Computed values

copper niobium selenide (CuNbSe2) [P21/m, no. 11] | HSE06 hybrid DFT | calculated band gap Eg 0.00 eV
strontium gallium germanide (Sr2Ga5Ge) [Cmcm, no. 63] | r2SCAN meta-GGA | imaginary part of the interband dielectric function at 0.5 eV 37 | imaginary part of the interband dielectric function at 0.75 eV 37 | imaginary part of the interband dielectric function at 1 eV 28 | imaginary part of the interband dielectric function at 1.25 eV 27 | imaginary part of the interband dielectric function at 1.5 eV 27 | imaginary part of the interband dielectric function at 2 eV 27
CoTi(SO4)3 [Cc] | r2SCAN+U | average net Bader charge per Co atom 1.57 e | average net Bader charge per Ti atom 2.50 e | average net Bader charge per S atom 4.14 e | average net Bader charge per O atom -1.37 e
Rb2BiPaO6 [Fm-3m] | r2SCAN meta-GGA | number of 6d electrons per protactinium atom in filled states 1.7 | protactinium 6d band centre (filled states only, valence band top at zero) -2.49 eV | number of 5f electrons per protactinium atom in filled states 1.5 | protactinium 5f band centre (filled states only, valence band top at zero) -1.47 eV | number of 2p electrons per oxygen atom in filled states 4.8 | oxygen 2p band centre (filled states only, valence band top at zero) -1.48 eV
Cs2Dy2NpS6 [C2/m] | r2SCAN+rVV10 | number of 3p electrons per sulfur atom in filled states 4.8 | sulfur 3p band centre (filled states only, valence band top at zero) -1.84 eV
C14H17FN2O2S [P21] | r2SCAN+rVV10 | average net Bader charge per C atom 0.22 e | average net Bader charge per H atom 0.06 e | average net Bader charge per O atom -1.28 e | average net Bader charge per N atom -1.17 e | average net Bader charge per S atom 1.59 e | average net Bader charge per F atom -0.69 e
cesium rubidium lithium iodide (CsRbLiI3) [Cmcm, no. 63] | r2SCAN+rVV10 | ⟨V_Bader⟩(Cs) 41.4 Å3 | ⟨V_Bader⟩(Rb) 29.6 Å3 | ⟨V_Bader⟩(Li) 4.1 Å3 | ⟨V_Bader⟩(I) 57.7 Å3
rubidium neodymium samarium oxide (Rb3Nd2SmO6) [C2/m, no. 12] | r2SCAN meta-GGA | effective mass of holes at 9° to the a-axis 2.4 m_0 | effective mass of holes in the b direction 2.7 m_0 | hole effective mass at 9 degrees from the direction perpendicular to the ab plane 4.7 m_0
HoCr6Ge6 [Amm2] | r2SCAN meta-GGA | average volume per atom 15.7 Å³/atom; vs lab value: HoCr6Ge6 (P6/mmm): volume = 14.59 Å³/atom (diffraction)
cesium potassium indium hydride (Cs2KInH6) [Fm-3m, no. 225] | r2SCAN meta-GGA | ΔHf -0.22 eV per atom
zirconium nickel indium antimonide (Zr2Ni2InSb) [I-42d, no. 122] | r2SCAN meta-GGA | Zr-site Vzz -2.39 ×10²¹ V/m² | Zr-site field-gradient asymmetry parameter 0.93 | Zr quadrupolar coupling constant CQ (absolute value) 10.2 MHz | Zr NQR frequency ν_NQR (highest line) 2.72 MHz | Ni-site Vzz 2.13 ×10²¹ V/m² | Ni-site field-gradient asymmetry parameter 0.96
yttrium bismuth antimonide (Y3BiSb2) [Immm, no. 71] | r2SCAN+rVV10 | Sb quadrupolar coupling constant CQ (absolute value) 7.80 MHz | Sb NQR frequency ν_NQR (highest line) 2.28 MHz
calcium chromium ruthenium phosphide (CaCrRuP2) [I-4m2, no. 119] | r2SCAN meta-GGA | P-site Vzz 5.71 ×10²¹ V/m² | P-site field-gradient asymmetry parameter 0.47
Mn-Fe-Pd compound MnFePd6 [P4/mmm, no. 123] | r2SCAN meta-GGA | magnetic moment 1.16 μB/atom
Ag7Te2S2 [C2/m, no. 12] | r2SCAN meta-GGA | ⟨V_Bader⟩(Ag) 20.9 Å3 | ⟨V_Bader⟩(Te) 31.5 Å3 | ⟨V_Bader⟩(S) 22.2 Å3
copper magnesium rhodium fluoride (CuMgRhF6) [P42nm, no. 102] | r2SCAN meta-GGA | number of 3d electrons per copper atom in filled states 9.7 | copper 3d band centre (filled states only, valence band top at zero) -0.56 eV | number of 4d electrons per rhodium atom in filled states 7.2 | rhodium 4d band centre (filled states only, valence band top at zero) -3.08 eV | number of 2p electrons per fluorine atom in filled states 5.7 | fluorine 2p band centre (filled states only, valence band top at zero) -6.46 eV
HfTe6Cl6 [Pbcm] | r2SCAN+rVV10 | conduction-band effective mass along c 0.65 m_0 | electron effective mass along [100] 5.0 m_0 | electron effective mass along b 6.0 m_0
Sc-Mg-In compound ScMg3In4 [I4/mmm, no. 139] | r2SCAN meta-GGA | Sc-3d N(EF) per eV per Sc atom 0.95 | In-5s N(EF) per eV per In atom 0.081 | In-5p N(EF) per eV per In atom 0.39
Sc5CSe5 [C2/m, no. 12] | r2SCAN meta-GGA | ⟨V_Bader⟩(Sc) 10.7 Å3 | ⟨V_Bader⟩(C) 21.0 Å3 | ⟨V_Bader⟩(Se) 29.9 Å3
Pt7InB2 [C222] | r2SCAN meta-GGA | reflectivity (450 nm) 51 % | reflectivity (550 nm) 56 % | reflectivity (633 nm) 56 % | reflectivity (650 nm) 57 %
Cr2VMoO6 [R3] | r2SCAN+U | hole effective mass in the ab plane 6.7 m_0 | mh* (∥ c) 5.5 m_0
yttrium ruthenium bromide (Y3RuBr3) [P21/m, no. 11] | r2SCAN+rVV10 | L* (CIELAB colour) 65 | CIELAB a* -3 | b* value 9 | metric chroma C*ab 10
Y2ScRuGa3Ge2 [Amm2, no. 38] | r2SCAN meta-GGA | elastic stiffness constant C44 58.8 GPa | elastic stiffness constant C55 79.4 GPa | elastic stiffness constant C66 86.1 GPa
rhodium titanium sulfide (RhTi6S12) [C2/m, no. 12] | r2SCAN meta-GGA | bare Drude plasma energy 1.77 eV | lowest bare plasma energy over all polarisations 1.44 eV | first (lowest) plasmon energy 7.86 eV | solar absorptance αs (opaque) 60 % | visible transmittance T_vis at a film thickness of 10 nm 41 % | width of the energy range where the principal components of Re ε differ in sign 0.00 eV
Mg4ReN5 [I4] | r2SCAN meta-GGA | hole effective mass in the ab plane 1.5 m_0 | mh* (∥ c) 4.2 m_0
ordered FrBr0.8Cl0.2 [Immm, no. 71] | r2SCAN+rVV10 | conduction-band effective mass along c 0.34 m_0 | electron effective mass along b 0.34 m_0 | electron effective mass along [100] 0.35 m_0
tristrontium aluminate [I4/mmm, no. 139] | r2SCAN shifted to the HSE06 gap | index of refraction at 589 nm for light polarized perpendicular to the c-axis 1.82 | index of refraction for c-polarized light (589 nm) 1.84; vs lab value: Sr3Al2O6 (Pa-3): refractive index = 1.728 (powder, at 589 nm, grain immersion)
LaAg2GeSi [I4mm] | r2SCAN meta-GGA | B0 92 GPa
P2TeO6F2 [P-3] | GW (G₀W₀@r2SCAN) | calculated band gap Eg 6.25 eV
lanthanum rhenium bromide (La4ReBr5) [C2/m, no. 12] | r2SCAN+rVV10 | reflectivity (450 nm) 33 % | reflectivity (550 nm) 28 % | reflectivity (633 nm) 30 % | reflectivity (650 nm) 30 %
rubidium gadolinium copper selenide (RbGdCuSe3) [Cmcm, no. 63] | r2SCAN+rVV10 | ΔHf -1.36 eV per atom
Y6Ge2PSe3 [C2/m, no. 12] | r2SCAN meta-GGA | P 3p-band center vs. EF (occupied states) -3.17 eV | number of 4p electrons per selenium atom in filled states 4.7 | Se 4p-band center vs. EF (occupied states) -4.48 eV